| Crystal | Space group | Case | lab value | Functional | Remark | Result |
|---|---|---|---|---|---|---|
| Sn3GeS8 | P2/m | - | - | PBE+D3 | - | hole effective mass mh* harmonically averaged over directions 0.833 m₀ |
| MoCrTe6 | Fm-3m, cubic | - | - | RPBE | - | magnetization M 0.3 Bohr magnetons per atom |
| BaBiO2Br | I4mm, tetragonal | uniaxial [110] strain of -1% | - | PBEsol+D3(BJ) | - | average volume per atom 21 Å³/atom |
| Zn2SeTe | R3m, rhombohedral | +1% biaxial strain parallel to (0001) | - | LDA | without LO-TO splitting | maximum zone-center phonon frequency (no LO-TO splitting) 229 cm^-1 |
| EuOs2C2 | Fddd, orthorhombic | - | - | PBE+U | - | average volume per atom 14 Å³/atom |
| PbSnSSe | R3m | -0.8% biaxial strain in the (0001) plane | - | LDA | - | average volume per atom 25 Å³/atom |
| SnSi3Ge4 | R3m, rhombohedral | - | - | r2SCAN+rVV10 | - | average volume per atom 23 Å³/atom |
| Ti2Ru2AsP | P-6, hexagonal | - | - | MACE-MPA-0 (machine-learned potential) | without LO-TO splitting | maximum zone-center phonon frequency (no LO-TO splitting) 361 cm^-1 |
| Sr2HfSnO6 | C2/m, monoclinic | under 8 GPa pressure | - | PBE | doubtful | hole effective mass mh* harmonically averaged over directions 2.104 m₀ |
| PbSe | Cmcm, orthorhombic | - | PbSe (rocksalt, Fm-3m): band gap 0.26 eV (direct) | PBEsol | - | theoretical electronic band gap 0.7 eV |
| Tb2CoGa12 | P4/nbm | - | - | PBE | - | ΔEf -0.4 eV/atom |
| TaNbV2O10 | Pm | +2% uniaxial strain along [010], other dimensions held | - | MACE-MPA-0 (machine-learned potential) | - | strain energy 4.183 meV per atom; uniaxial stress σ (positive in tension) 4.823 GPa |
| In2PI | P3m1, trigonal | under 3 GPa pressure | - | PBE+D3(BJ) | - | theoretical electronic band gap 0.0 eV |
| Cs2MnTe2 | Ibam, orthorhombic | - | - | PBEsol | - | average electron effective mass 6.77 m₀ |
| CuCr2S2Te2 | Cm, monoclinic | - | - | LDA | doubtful: it includes the strain energy of another functional's geometry | ΔEf -0.3 eV/atom |
| rock-salt LiCl | Fm-3m | - | LiCl (Fm-3m): highest zone-centre phonon 201 cm⁻¹ (film, far-infrared transmission) | r²SCAN | doubtful; without LO-TO splitting | maximum zone-center phonon frequency (no LO-TO splitting) 120 cm^-1 |
| W7Co | Im-3m, cubic | - | - | PET-OMat-S (machine-learned potential) | - | G_Hill 121.9 GPa; E_Hill 318.5 GPa; elastic modulus C11 399.6 GPa; elastic modulus C12 211.4 GPa; elastic modulus C44 144.9 GPa; Poisson's ratio (Hill) 0.306 |
| 4H-SnS2 | - | - | SnS2 (P-3m1): smallest direct gap 2.88 eV (optical measurement) | HSE06 | - | theoretical lowest direct band-gap energy E_dir 2.215 eV |
| InAlNSb | P3m1, trigonal | uniaxial [0001] strain of +1% | - | LDA | - | DOS near EF (about ±0.2 eV) 0.240 states/eV per atom; strain energy 0.942 meV per atom; uniaxial stress σ (positive in tension) 1.307 GPa |
| Zn4Se3Te | P3m1, trigonal | - | - | LDA | - | average volume per atom 23 Å³/atom |
| Cd3Pb2SiCl18 | - | two-dimensional crystal, with the lattice vectors of Zn3Pb2SiCl18 | - | r²SCAN | - | CBM depth below vacuum 6.1 eV |
| fcc Pd | - | - | shear modulus 44 GPa (ultrasonic pulse-echo overlap), Young's modulus 121 GPa (isotropic mean value), C11 227.1 GPa (single crystal, 300 K), C12 176 GPa (cubic, single crystal, 298 K, adiabatic) | optB88-vdW | - | DOS near EF (about ±0.2 eV) 2.212 states/eV per atom; ⟨vF⟩ 2.776 10⁵ m/s; G_Hill 44.15 GPa; E_Hill 121.9 GPa; elastic modulus C11 201.9 GPa; elastic modulus C12 154.7 GPa |
| Ga3AlP2As2 | Pmm2, orthorhombic | uniaxial [001] strain of +2% | - | PET-OMat-S (machine-learned potential) | - | average volume per atom 22 Å³/atom |
| CuAs2 | Pnnm, orthorhombic | - | - | LDA (VWN) | - | DOS near EF (about ±0.2 eV) 0.434 states/eV per atom |
| WO2 | - | two-dimensional crystal | - | PBE0@PBE | - | theoretical lowest direct band-gap energy E_dir 3.390 eV |
| KNaF2 | R-3m | - | - | SevenNet-0+D3(BJ) (machine-learned potential) | - | average volume per atom 16 Å³/atom |
| ZnS | P3m1, trigonal | - | ZnS (4-layer polytype, P63mc): volume 19.81 Å³/atom (diffraction) | MACE-MPA-0+D3(BJ) (machine-learned potential) | - | average volume per atom 19 Å³/atom |
| WMoSe4 | Pmmn, orthorhombic | uniaxial [010] strain of -0.5% | - | PBE+D3(BJ) | without LO-TO splitting | maximum zone-center phonon frequency (no LO-TO splitting) 339 cm^-1 |
| NaCl-type CaSe | - | - | smallest direct gap 4.9 eV (NaCl type, single crystal, 2 K, direct gap at X point) | GW (G₀W₀@PBE) | - | theoretical lowest direct band-gap energy E_dir 4.417 eV |
| GeSi3C4 | R3m, rhombohedral | under 15 GPa pressure | - | PBEsol | doubtful: the k-mesh, or the interpolation on it, may be too coarse | DOS near EF (about ±0.2 eV) 0.103 states/eV per atom |
| OsSe2 | Pnnm, orthorhombic | - | - | PBEsol | - | minimum optical phonon frequency ω_min at the Γ point (imaginary modes negative) 108.9 cm^-1 |
| NaLiMo2O4 | C2/m, monoclinic | - | - | PBEsol | doubtful | DOS near EF (about ±0.2 eV) 0.113 states/eV per atom |